DFT results

Q: What does PBEsol give for Pd7Cu in Fm-3m, No. 225?
A: The volume is 14.2 Å³ per atom.

Q: What does PET-OMAD-S (machine-learned potential) give for Sr6IrO in P-31m, No. 162 (uniaxial [0001] strain of +0.8%)?
A: The volume is 38.9 Å³ per atom.

Q: What does SevenNet-l3i5+D3(BJ) (machine-learned potential) give for orthorhombic ZnGeN2 in Pna21 (+1.5% uniaxial strain along [100])?
A: The volume is 11.6 Å³ per atom.
Measurements on unstrained ZnGeN2 (Pna21) find a volume of 11.40 Å³/atom (diffraction).

Q: What does MACE-MPA-0 (machine-learned potential) give for Sr4Pd3Au5Sn2Ge6 in Fmm2, No. 42?
A: The volume is 22.4 Å³ per atom.

Task: estimate the PBEsol result for CrFe5Pd in R3m.
Answer: volume 11.3 Å³ per atom

Task: estimate the PET-OMAD-S (machine-learned potential) result for Ti3C2As in P63/mmc, No. 194.
Answer: volume 11.9 Å³ per atom

Task: estimate the optB88-vdW result for CTe2 in P42/mnm, No. 136 (pressurized to 1.5 GPa).
Answer: volume 32.4 Å³ per atom

Task: estimate the MACE-MPA-0 (machine-learned potential) result for Zr2MgN in Cmcm.
Answer: volume 17.6 Å³ per atom

Q: What does PET-OMAD-S (machine-learned potential) give for V2Re7 in P-3m1 (-0.8% biaxial strain in the (0001) plane)?
A: The volume is 14.1 Å³ per atom.

Q: What does PBEsol give for Nb3Ru in Cmcm, No. 63 ((001) plane strained biaxially by +3%)?
A: The volume is 16.8 Å³ per atom.

Q: What does r2SCAN give for ScCrW4 in Cm, No. 8 (pressurized to 3 GPa)?
A: The volume is 15.6 Å³ per atom.

Q: What does r2SCAN give for Ag2S3 in Immm, No. 71?
A: The volume is 19.4 Å³ per atom.

Q: What does rVV10 give for C7H8O2Te in P-1, No. 2 (pressurized to 1 GPa)?
A: The volume is 9.9 Å³ per atom.

Task: estimate the r2SCAN result for RuCu2Al3 in P-3m1, No. 164.
Answer: volume 13.0 Å³ per atom

Q: What does PBEsol give for Ca3Ag4In2 in C2/m, No. 12 (uniaxial [100] strain of -2.4%)?
A: The volume is 23.5 Å³ per atom.

Task: estimate the r2SCAN result for FeSnPb in Ima2, No. 46 (ferromagnetically ordered).
Answer: volume 21.5 Å³ per atom

Q: What does PET-MAD-S 1.6 (machine-learned potential) give for PtAu4Ag4 in I4/mmm, No. 139?
A: The volume is 17.3 Å³ per atom.

Task: estimate the HSE06 result for Ti3Al in P63/mmc, No. 194 ((11-20) plane strained biaxially by +0.5%).
Answer: volume 16.5 Å³ per atom
In experiments on unstrained Ti3Al (P63/mmc), the volume is 16.72 Å³/atom (300 K, diffraction).

Task: estimate the r2SCAN result for YbNi2As2 in I4/mmm (-1% biaxial strain in the (100) plane).
Answer: volume 15.7 Å³ per atom

Task: estimate the PET-OMat-S (machine-learned potential) result for Y6MoO12 in R-3, No. 148.
Answer: volume 13.7 Å³ per atom

Q: What does r2SCAN give for LaHO2 in P21/m, No. 11?
A: The volume is 13.4 Å³ per atom.

Task: estimate the PBEsol result for GaAlAsSb in P3m1.
Answer: volume 26.0 Å³ per atom

Q: What does MACE-MPA-0 (machine-learned potential) give for Y2Ni3MnGe4 in P-4m2, No. 115 ((001) plane strained biaxially by -1.6%)?
A: The volume is 16.4 Å³ per atom.

Task: estimate the HSE06 result for ordered In0.5Al0.5As in P3m1, No. 156 ((11-20) plane strained biaxially by -3%).
Answer: volume 24.6 Å³ per atom

Task: estimate the r2SCAN result for ScCoZn in Imma, No. 74.
Answer: volume 14.6 Å³ per atom

Task: estimate the PBEsol result for Ta4CoNi in F222.
Answer: volume 15.1 Å³ per atom

Task: estimate the PBEsol result for D022-TiNi3.
Answer: volume 11.3 Å³ per atom
As measured, TiNi3 (P63/mmc) has a volume of 11.67 Å³/atom (diffraction).

Task: estimate the PET-OMat-S (machine-learned potential) result for ordered InZrSe1.5S1.5 in Pm, No. 6.
Answer: volume 26.0 Å³ per atom

Task: estimate the r2SCAN result for ordered Ag5Te2Se0.5S0.5 in C2, No. 5 (pressurized to 6 GPa).
Answer: volume 22.4 Å³ per atom

Q: What does PET-OMat-S (machine-learned potential) give for wolframite-type NiMoO4 (pressurized to 20 GPa)?
A: The volume is 9.9 Å³ per atom.

Q: What does PBEsol give for V3Ru2 in P4/mmm, No. 123 ((110) plane strained biaxially by +2%)?
A: The volume is 13.3 Å³ per atom.

Task: estimate the r2SCAN result for SrRuO3 in Imma, No. 74 ((010) plane strained biaxially by -1%).
Answer: volume 12.0 Å³ per atom
Measurements on unstrained SrRuO3 (Pnma) find a volume of 12.08 Å³/atom (diffraction).